Calculated properties

compound; space group; method; heat of formation [eV/atom]; experiment
molybdenum borocarbide (Mo2BC); Cmcm, No. 63; DFT (r2SCAN); -0.28; -
Ba3Sr2Ti5O15; C2/m; r2SCAN0; -3.47; -
TiB; Pnma; HSEsol; -0.96; formation enthalpy -158.8 kJ/mol (literature value)
RhGa3; P4_2/mnm, No. 136; r2SCAN0; -0.61; formation enthalpy -179 kJ/mol (by direct synthesis calorimetry)
gurimite (barium orthovanadate); -; r2SCAN+D4; -3.19; -
1T-tin diselenide; -; HSEsol; -0.41; formation enthalpy -124.7 kJ/mol (298 K)
YLF (LiYF4); I4_1/a, No. 88; DFT (PBEsol); -3.78; -
alpha-MgH2; P42/mnm; optB88-vdW; -0.31; formation enthalpy -75.3 kJ/mol (298.15 K)
dicobalt boride (Co2B); I4/mcm, No. 140; revPBE+D3; -0.31; -
Y5Pb3; P6_3/mcm, No. 193; revTPSS; -0.66; formation enthalpy -518.4 kJ/mol (high-temperature direct synthesis calorimetry)
sodium peroxide (Na2O2); P-62m, No. 189; revTPSS; -1.07; formation enthalpy -510.9 kJ/mol (298 K)
strontium aluminate (SrAl2O4); P2_1, No. 4; vdW-DF-cx; -3.16; formation enthalpy -554.98 kcal/mol (298 K)